DFT results

With r2SCAN, we obtain for a Hg2MgS3(010) slab (Imm2) (t_film = 6.1 Å) a surface energy γ of 0.31 J m⁻².

With HSE06, we obtain for ordered CdTe0.75Se0.25 (Cm) a ρ_calc of 5.614 g cm⁻³, a mean nearest-neighbour distance of 2.756 Å, a lattice constant a of 16.91 Å, a lattice constant b of 4.567 Å, a c of 7.900 Å and a conventional-cell β of 117.9 degrees.

Calculations on Cl substituting for S (site 3 of 3) in La3CuSnS7 (P63) (1 in 28) with HSE06 yield a computed maximum bandgap in the neighbourhood of the Fermi energy of 2.220 eV and a computed electronic gap between occupied and empty levels of 0.000 eV.

Calculations on the (001) surface of Au5Ag2In3 (C2/c) (5.2 Å film) with SOGGA (remark: doubtful: it includes the strain energy of another functional's geometry) yield a surface energy γ of 0.88 J m⁻².

Calculations on Cu2PtTi (P21/m) with SCAN+rVV10 (remark: doubtful: the average over energy may be far from the value at the Fermi level itself, and can even change the other way) yield an average DOS within approximately ±0.4 eV of the Fermi level of 0.518 states/eV per atom.

With MACE-MPA-0 (machine-learned potential), we obtain for YAlCO (P63mc) a bulk modulus K of 160 GPa.

With DD-r²SCANH, we obtain for GaBaBO3F2 (P63/m) a computed maximum bandgap in the neighbourhood of the Fermi energy of 9.411 eV and a computed electronic gap between occupied and empty levels of 9.411 eV.

Calculations on cubic ReK2Br6 with HSE06 (remark: not the ground state) yield a net spin moment of 0.33 μ_B/atom.

Calculations on antimony substituting for germanium in Cd2SrGe2 (I4/mmm) (substituted fraction x = 1/10) with r²SCAN-L (remark: doubtful: it includes the strain energy of another functional's geometry) yield a ΔE_sub of -0.08 eV.

With SCAN+rVV10, we obtain for Li2MgMnF6 (R3) a largest local magnetic moment (spin contribution) of 4.608 μB.

Calculations on NiIrTiSc (F-43m) with PBEsol yield an average DOS within approximately ±0.4 eV of the Fermi level of 0.883 states/eV per atom.

Calculations on a BiNiTe(110) slab (Pmn21) (t_film = 12.7 Å) with rVV10 yield an electron work function of 4.57 eV.

Calculations on an AuPd2Fe(110) slab (P4/mmm) (t_film = 3.9 Å) with HSE12s yield a computed band gap Eg of 0.00 eV.

Calculations on a BiInAuNi3(11-20) slab (P3m1) (t_film = 6.6 Å) with HSE06 yield an electron work function of 4.50 eV.

Calculations on a neutral Nb vacancy (site 1 of 2) in TaNb5Ir2 (P-4m2) (32-atom cell) with r2SCAN yield an average DOS within approximately ±0.4 eV of the Fermi level of 0.676 states/eV per atom.

Calculations on a freestanding sheet of V2ZrHfSe8 (C2/m) (2-layer) with LDA yield an electron work function of 5.66 eV.

With PBEsol, we obtain for a neutral indium vacancy (site 2 of 3) in ordered In0.6Al0.4P (Cm) (30-atom supercell) (remark: doubtful: the moment doesn't fit the electron count, so bands are partly filled on this k-mesh) a cell spin magnetic moment of 1.474 μB and a largest local magnetic moment (spin contribution) of 0.334 μB.

With PBEsol, we obtain for La2Ca4As3O2 (I4/mmm) a bulk modulus K of 69 GPa.

With HSE06, we obtain for a Mo2NbTiN4(11-20) slab (P-6m2) (t_film = 4.3 Å) an average DOS within approximately ±0.2 eV of the Fermi level of 0.441 states/eV per atom.

With HSE06@PBE, we obtain for the (11-20) surface of InAlPSb (P3m1) (6.4 Å film) an ionization energy of 5.51 eV.

With HSEsol+SOC, we obtain for a sheet of InTaOBr4 (C2) (4 layers) an effective mass of electrons of 0.46 m_e.

Calculations on a thin (001)-oriented layer of Mo2Nb6Hf (ca. 9 Å thick, in the ordered crystal's own setting, outermost Nb sites occupied by Ta) with HSE06 yield an average DOS within approximately ±0.2 eV of the Fermi level of 0.694 states/eV per atom.

Calculations on Sn4Sr (Cmcm) with r²SCAN+SOC (remark: doubtful: it includes the strain energy of another functional's geometry) yield an E_form of -0.29 eV atom⁻¹.

Calculations on an AlNiRh2(110) slab (Fm-3m) (t_film = 6.2 Å) with r2SCAN yield a surface energy γ of 2.14 J m⁻².

With MS1, we obtain for DyBa2SbO6 (Fm-3m) an average volume per atom of 15.2 Å³/atom. As measured, it has a volume of 14.98 Å³/atom (diffraction).

With r2SCAN, we obtain for a BiY4Mg3(10-10) slab (R-3m) (t_film = 7.7 Å) an electron work function of 3.24 eV.

With MACE-MPA-0 (machine-learned potential), we obtain for CdAl7In6Mg2Sr4 (P-42m) (two solute atoms far from each other) an energy of the pair relative to the two isolated defects of -0.018 eV.

With r²SCAN+SOC, we obtain for a neutral Ti vacancy in TiNbWN3 (P-6) (36-atom cell) (remark: doubtful: the average over energy may be far from the value at the Fermi level itself, and can even change the other way) an average DOS within approximately ±0.4 eV of the Fermi level of 0.159 states/eV per atom.

With PET-OMat-S (machine-learned potential), we obtain for neutral iron on the nickel site (next to 8 Fe and 4 Ni) in Ni3Fe5 (Cmmm) (32-atom host supercell, Ni-rich regime) a formation energy of 0.40 eV.

Calculations on Bi3SbSTe5 (Cm) with PBEsol+D3(BJ) yield a computed maximum bandgap in the neighbourhood of the Fermi energy of 0.290 eV and a computed electronic gap between occupied and empty levels of 0.290 eV.

With HSE06, we obtain for a neutral Zr vacancy (14-fold site) in MgZr6N (P-1) (24-atom cell, from the pure elements) (remark: doubtful: it includes the strain energy of another functional's geometry) a formation energy of 3.12 eV.

With SevenNet-0 (machine-learned potential), we obtain for cadmium substituting for chromium in A15 Cr3Ge (substituted fraction x = 1/24) a ΔE_sub of 2.70 eV.